Computed values

formula	space group	case	functional	remark	result	measured
SnSTe	P3m1, no. 156	-	r2SCAN+D3(BJ)	-	lowest optical phonon at the zone centre (negative if imaginary) 23.32 cm⁻¹	-
GeBiTe3	R-3, no. 148	+3% [1-100] uniaxial strain	rVV10	doubtful: the gap is so narrow that the bands may be crossed or inverted	computed smallest direct gap 0.041 eV	-
CuCNO	P63mc	-	r2SCAN meta-GGA	doubtful: two programs disagree under PBEsol	lowest optical phonon at the zone centre (negative if imaginary) -95.17 cm⁻¹	-
CdGa2O4 (cadmium gallate)	P-42m, no. 111	-	AFQMC	-	cohesive energy 4.345 eV/atom	-
RbCdSbBr3Cl3	P1, no. 1	+0.8% [100] uniaxial strain	r2SCAN meta-GGA	-	lattice constant a 7.085 Å; lattice constant b 7.056 Å; lattice constant c 7.347 Å; density 3.472 g/cm³; mean distance to the nearest neighbour 2.766 Å; shortest distance from Sb to its first shell of neighbours 2.668 Å	-
CoPdNi4	Cmmm, no. 65	(001) biaxial strain, ε = +2.25%	HSE06 hybrid DFT	doubtful: it relaxed to a cell whose proportions differ from the given one's by over 8%	density of states within about 0.2 eV of the Fermi level 0.395 states/eV per atom; spin polarisation near the Fermi level -44.75 %; largest spin moment on one atom 2.222 μB; mean in-plane stress, positive in tension 0.785 GPa	-
In2Al5P3As4	R3m, no. 160	-	SCAN+rVV10	-	formation energy -0.52 eV/atom	-
alpha-scandium	-	-	TPSS	-	computed band gap 0.00 eV	band gap = 0 eV (a metal, no gap)
Ta2TiSi2C5	P3m1, no. 156	-	PET-MAD-S 1.6 (machine-learned potential)	-	formation energy -0.21 eV/atom	-
CsRb2Au3As2	R-3m, no. 166	-	DD-r2SCANH	-	computed smallest direct gap 2.160 eV	-
CdAgBi	P63mc, no. 186	at the lattice parameters of SrAgBi	PBEsol+SOC	-	density of states within about 0.2 eV of the Fermi level 0.283 states/eV per atom	-
CrB-type YSi	Cmcm	-	r2SCAN meta-GGA	-	volume 21.7 Å³/atom	-
IrNiSn4	P4/mmm, no. 123	-	HSE06 hybrid DFT	-	density of states within about 0.2 eV of the Fermi level 0.260 states/eV per atom; shear modulus (Hill average) 37.18 GPa; Young's modulus (Hill average) 100.5 GPa; elastic constant C11 154.9 GPa; elastic constant C12 103.5 GPa; elastic constant C13 79.45 GPa	-
Ca2IrO3	Immm	-	HSE06 hybrid DFT	-	lowest optical phonon at the zone centre (negative if imaginary) 143.1 cm⁻¹	-
ordered ScTe0.5S0.5	R3m, no. 160	-	DFT-LDA	-	formation energy -1.74 eV/atom	-
NaIn2GaI4	P2/m, no. 10	-	WC	-	electron effective mass 0.28 m_e	-
CaSeO4	I41/amd	-	r2SCAN+rVV10	-	volume 13.5 Å³/atom	-
TiNb2Mo2N5	P3m1	-	PET-OMAD-S (machine-learned potential)	-	elastic constant C44 166.2 GPa; Poisson's ratio (Hill average) 0.259; longitudinal speed of sound in a polycrystal 8.102 km/s; transverse speed of sound in a polycrystal 4.623 km/s; elastic Debye temperature 707.6 K	-
Ti2Cd	I4/mmm, no. 139	at the lattice parameters of Ti2Ir	r2SCAN meta-GGA	without LO-TO splitting	highest zone-center phonon 354 cm-1	-
In2Al2NSb3	P3m1	-	r2SCAN meta-GGA	-	volume 27.1 Å³/atom	-
MgLaZn	P-62m	-	HSE06 hybrid DFT	-	elastic constant C33 77.77 GPa; elastic constant C44 30.98 GPa; Poisson's ratio (Hill average) 0.294; longitudinal speed of sound in a polycrystal 3.784 km/s; transverse speed of sound in a polycrystal 2.044 km/s; elastic Debye temperature 230.0 K	-
Ti3Au	P4/mmm	+2% biaxial strain in the (001) plane	HSE12s	-	volume 17.3 Å³/atom	unstrained Ti3Au (Pm-3m): volume = 17.83 Å³/atom (diffraction)
Be3HgTe4	P-43m, no. 215	-	DD-RSH-CAM	-	computed band gap 1.96 eV	-
Al2Se5	C2/m, no. 12	-1% [010] uniaxial strain	HSE06+D3(BJ)	-	lowest optical phonon at the zone centre (negative if imaginary) -91.05 cm⁻¹	-
CsRbHOCl	P1, no. 1	(001) biaxial strain, ε = +1.5%	DFT (PBEsol)	-	lowest optical phonon at the zone centre (negative if imaginary) 33.70 cm⁻¹	-
MgCo6P4	P-6m2, no. 187	-	r2SCAN meta-GGA	-	lattice constant a 6.496 Å; lattice constant c 3.344 Å; density 6.819 g/cm³; mean distance to the nearest neighbour 2.251 Å	a = 6.609, c = 3.38 Å (X-ray diffraction)
Zr2As	I4/mmm	at 4 GPa	HSE06 hybrid DFT	-	lowest optical phonon at the zone centre (negative if imaginary) 98.02 cm⁻¹	-
ScNbGe	P4/nmm, no. 129	-	HSE06 hybrid DFT	-	computed band gap 0.00 eV	-
Sr2CaIn3Bi6	C2/m, no. 12	sheared by +3% between the [001] and [010] axes	r2SCAN meta-GGA	-	density of states within about 0.4 eV of the Fermi level 0.428 states/eV per atom; energy relative to the unstrained cell 0.992 meV/atom; shear stress 0.353 GPa	-
VMo2Co9	P-3m1	-	DFT (PBEsol)	-	volume 10.9 Å³/atom	-
A15 Ta3Ge	-	-	DFT (PBEsol)	without LO-TO splitting	highest zone-center phonon 188 cm-1	-
NiCu2In4	R-3m, no. 166	(0001) biaxial strain, ε = +1%	PET-MAD-S 1.6 (machine-learned potential)	-	energy relative to the unstrained cell 1.097 meV/atom; mean in-plane stress, positive in tension 0.903 GPa	-